With DFT-LDA, we obtain for an isolated sheet of monoclinic MgSn$_2$GeO$_4$ (#6) (2 layers) a computed smallest direct gap of 1.684 eV.

With MACE-MPA-0 (machine-learned potential), we obtain for Zn5S2Se2Te (Imm2) a formation energy of -0.68 eV per atom.

Calculations on the (100) surface of tetragonal SrLaGaO$_4$ (#107) (5.8 Å film) with LAK (remark: doubtful: it includes the strain energy of another functional's geometry) yield a surface energy of 1.29 J/m².

With HSE06@PBE, we obtain for an isolated sheet of rhombohedral InGaS$_2$ (#160) (4 layers) a computed band gap of 1.67 eV.

With GGA-PBEsol, we obtain for the (100) surface of tetragonal ErTaO$_4$ (#119) (4.0 Å film) a mean distance to the nearest neighbour of 1.955 Å, a distance between the film's outermost nuclei of 3.133 Å and a shortest distance between two atoms of 1.824 Å.

With GGA-PBE, we obtain for the (11-20) surface of TaWN2 (P3m1) (9.1 Å film) (remark: doubtful: it includes the strain energy of another functional's geometry) a surface energy of 1.06 J/m².

Experimentally, ZrO2 (phase not stated) has an electron affinity of 2.4 eV. Calculations on the (100) surface of orthorhombic ZrO$_2$ (#29) (10.5 Å film) with r2SCAN meta-GGA yield an electron affinity of 3.60 eV.

With r2SCAN+D3(BJ), we obtain for monoclinic HfTaSe$_3$Te (#6) a lattice constant a of 6.336 Å, a lattice constant b of 3.651 Å and a lattice constant c of 12.78 Å.

With r2SCAN meta-GGA, we obtain for Cd4SeS3 (P-43m) a formation energy of -0.78 eV per atom.

With PBE+D2, we obtain for a substitutional S impurity at the N site (next to 3 Si) in hexagonal Ge$_3$Si$_3$N$_8$ (#174) (1 in 16) (remark: doubtful: it includes the strain energy of another functional's geometry) a substitution energy of 4.65 eV.

Calculations on rhombohedral AlIn$_3$S$_6$ (#146) with GGA-PBEsol yield a longitudinal speed of sound in a polycrystal of 5.250 km/s, a transverse speed of sound in a polycrystal of 2.591 km/s and an elastic Debye temperature of 315.8 K.

With optB88-vdW, we obtain for a neutral F interstitial in BN (P-6m2) (36-atom cell, N-rich) (remark: doubtful: it includes the strain energy of another functional's geometry) a formation energy of -0.05 eV.

With GGA-PBE, we obtain for the (0001) surface of beta-Sn3N4 (P63/m) (5.2 Å film) a surface energy of 1.54 J/m².

Calculations on a substitutional Ta impurity at the Mo site (site 1 of 3) in orthorhombic WMo$_3$Se$_8$ (#25) (1 in 6) with WC yield a computed widest gap near the Fermi level of 0.716 eV and a computed gap between filled and empty levels of 0.000 eV.

Experiment gives the (110) surface of ZnS (F-43m) an ionisation energy of 7.5 eV ((110) face, photoemission). Calculations on the (110) surface of zinc-blende ZnS (F-43m) (7.6 Å film) with PBE0@PBE yield an ionization energy of 7.28 eV.

Calculations on the (100) surface of tetragonal RhCuAl$_4$ (#97) (12.0 Å film) with DFT-LDA (remark: doubtful: it includes the strain energy of another functional's geometry) yield a surface energy of 1.78 J/m².